CaTi2Pb2 (P4/nmm); DFT-PBEsol; unit cell dimension a: 4.438 Å; c lattice constant: 12.78 Å; density: 7.261 g/cm3; mean distance to the closest neighbouring atom: 2.910 Å; shortest Ti nearest-neighbour distance: 2.731 Å; first-shell Ti bond distance (max.): 3.138 Å
1T-CrS2; rVV10; unit cell dimension a: 3.372 Å; c lattice constant: 5.388 Å; density: 3.633 g/cm3; mean distance to the closest neighbouring atom: 2.370 Å
FeCoGa2 (P4/mmm), -3.6% uniaxial strain along [110]; DFT-PBEsol; unit cell dimension a: 2.795 Å; c lattice constant: 5.819 Å; density: 9.294 g/cm3; mean distance to the closest neighbouring atom: 2.424 Å; shortest Fe nearest-neighbour distance: 2.423 Å; first-shell Fe bond distance (max.): 2.482 Å
HfZr3WC5 (R3m); DFT-PBEsol; unit cell dimension a: 3.239 Å; c lattice constant: 39.76 Å; density: 9.597 g/cm3; mean distance to the closest neighbouring atom: 2.275 Å; shortest Hf nearest-neighbour distance: 2.283 Å; first-shell Hf bond distance (max.): 2.309 Å
ordered GeSe0.5Te0.5 (R-3m); DFT-PBEsol; unit cell dimension a: 4.053 Å; c lattice constant: 19.78 Å; density: 6.229 g/cm3; mean distance to the closest neighbouring atom: 2.832 Å
ordered Cd0.5Hg0.5Te (P3m1), +1.2% strain applied along the [1-100] axis; DFT-PBE; unit cell dimension a: 4.726 Å; c lattice constant: 7.671 Å; density: 6.416 g/cm3; mean distance to the closest neighbouring atom: 2.876 Å; shortest Te nearest-neighbour distance: 2.872 Å; first-shell Te bond distance (max.): 2.888 Å
scheelite-type KTcO4 (I41/a), at 3 GPa; DFT-PBE; unit cell dimension a: 5.572 Å; c lattice constant: 12.56 Å; density: 3.423 g/cm3; mean distance to the closest neighbouring atom: 1.893 Å; shortest K nearest-neighbour distance: 2.738 Å; first-shell K bond distance (max.): 2.790 Å [measured: KTcO4 (I41/a) at ambient pressure: a = 5.63, c = 12.867 Å (diffraction)]
Sr2OI2 (Ibam), -0.5% biaxial strain parallel to (100); DFT-PBE; unit cell dimension a: 7.819 Å; b-axis lattice constant: 12.97 Å; c lattice constant: 6.510 Å; density: 4.476 g/cm3; mean distance to the closest neighbouring atom: 2.798 Å; shortest Sr nearest-neighbour distance: 2.394 Å [measured: Sr2OI2 (Ibam): a = 7.412 Å (X-ray diffraction, on the paper's own axes)]
PbSiCSn (R3m); r2SCAN+rVV10; unit cell dimension a: 3.176 Å; c lattice constant: 27.31 Å; density: 7.640 g/cm3; mean distance to the closest neighbouring atom: 2.229 Å
Fe20B6Sn3 (Fm-3m); DFT-PBE; unit cell dimension a: 10.83 Å
ordered TaGa0.5Al0.5 (Pmmm), -2.25% biaxial strain parallel to (001); DFT-PBEsol; unit cell dimension a: 2.746 Å; b-axis lattice constant: 4.040 Å; c lattice constant: 5.680 Å; density: 12.09 g/cm3; mean distance to the closest neighbouring atom: 2.746 Å; shortest Al nearest-neighbour distance: 2.746 Å
MnFe2CoNi8 (Pmm2), +2.4% strain applied along the [010] axis; DFT-PBE; unit cell dimension a: 3.509 Å; b-axis lattice constant: 3.658 Å; c lattice constant: 10.56 Å; density: 8.516 g/cm3; mean distance to the closest neighbouring atom: 2.471 Å; shortest Co nearest-neighbour distance: 2.430 Å
LiCaAlP2 (Pmmm), -0.75% biaxial strain parallel to (001); DFT-PBE; unit cell dimension a: 3.787 Å; b-axis lattice constant: 4.973 Å; c lattice constant: 6.387 Å; density: 1.876 g/cm3; mean distance to the closest neighbouring atom: 2.567 Å; shortest Al nearest-neighbour distance: 2.453 Å
ScWMn11 (Cm); DFT-PBE; unit cell dimension a: 11.72 Å; b-axis lattice constant: 4.608 Å; c lattice constant: 8.245 Å; lattice parameter β (conventional cell): 134.3 deg
GaAl6As5Sb2 (R3m); DFT-PBEsol; unit cell dimension a: 4.114 Å; c lattice constant: 70.62 Å; density: 4.089 g/cm3; mean distance to the closest neighbouring atom: 2.486 Å
zinc-blende InSb (F-43m), +0.5% uniaxial strain along [111]; DFT-r2SCAN; unit cell dimension a: 6.562 Å; density: 5.561 g/cm3; mean distance to the closest neighbouring atom: 2.840 Å; shortest In nearest-neighbour distance: 2.840 Å; first-shell In bond distance (max.): 2.845 Å; average transverse strain: -0.097 % [measured: unstrained InSb (sphalerite, F-43m): a = 6.479 Å (298 K); unstrained InSb (zincblende, F-43m): density 5.74 g/cm³ (solid at the melting point)]